{"compound": "TiVB2", "space_group": "Pmc21", "method": "r²SCAN", "average DOS within approximately ±0.2 eV of the Fermi level [states/eV per atom]": 0.409}
{"compound": "orthorhombic PbO2 (lead dioxide)", "space_group": "Pnma", "system": "+1.5% biaxial strain in the (010) plane, other dimensions held", "method": "AM05", "remark": "doubtful: the average over energy may be far from the value at the Fermi level itself, and can even change the other way", "average DOS within approximately ±0.4 eV of the Fermi level [states/eV per atom]": 0.572}
{"compound": "rhombohedral AcOH", "space_group": "R-3m", "method": "GAM", "mean atomic volume [Å3/atom]": 18.2}
{"compound": "tetragonal HfGeO4 (hafnium germanate)", "space_group": "I4_1/a", "system": "+1.2% biaxial strain in the (110) plane", "method": "PET-OMAD-S (machine-learned potential)", "mean atomic volume [Å3/atom]": 10.4, "measured": "unstrained HfGeO4 (I41/a): volume = 10.34 Å³/atom (diffraction)"}
{"compound": "Mg2C3", "space_group": "Pnnm", "system": "-2% biaxial strain in the (001) plane", "method": "r2SCANh", "computed Eg^dir [eV]": 3.858}
{"compound": "monoclinic Cs2UO2Br4 (cesium uranyl bromide)", "space_group": "C2/m", "method": "MACE-MPA-0 (machine-learned potential)", "mean atomic volume [Å3/atom]": 36.1, "measured": "Cs2UO2Br4 (P21/c): volume = 33.64 Å³/atom (diffraction)"}
{"compound": "hexagonal VNbLi2Se4", "space_group": "P-6m2", "method": "r2SCAN-L", "computed band gap Eg [eV]": 0.26}
{"compound": "monoclinic Hg2Cs2Se3", "space_group": "C2/m", "method": "PET-OMAD-S (machine-learned potential)", "bulk modulus B [GPa]": 19}
{"compound": "monoclinic MoSnS4", "space_group": "Cm", "method": "rVV10", "ΔEf [eV/atom]": -0.49}
{"compound": "tetragonal RuCaC", "space_group": "P4/nmm", "system": "at 1.5 GPa", "method": "r²SCAN", "mean atomic volume [Å3/atom]": 18.5}
{"compound": "C12H12N2Te2", "space_group": "P-1", "method": "r2SCAN+D3(BJ)", "cell parameter a [Å]": 6.696, "b-axis length [Å]": 7.489, "lattice parameter c [Å]": 7.680, "ρ [g/cm³]": 2.313, "average nearest-neighbor distance [Å]": 1.218, "shortest N–neighbor distance in the first coordination shell [Å]": 1.334}
{"compound": "orthorhombic In2BSbAs2", "space_group": "Imm2", "system": "+1% uniaxial strain along [100], other dimensions held", "method": "r²SCAN", "average DOS within approximately ±0.2 eV of the Fermi level [states/eV per atom]": 0.106, "strain energy [meV atom⁻¹]": 0.652, "axial stress under uniaxial loading (tensile positive) [GPa]": 0.963}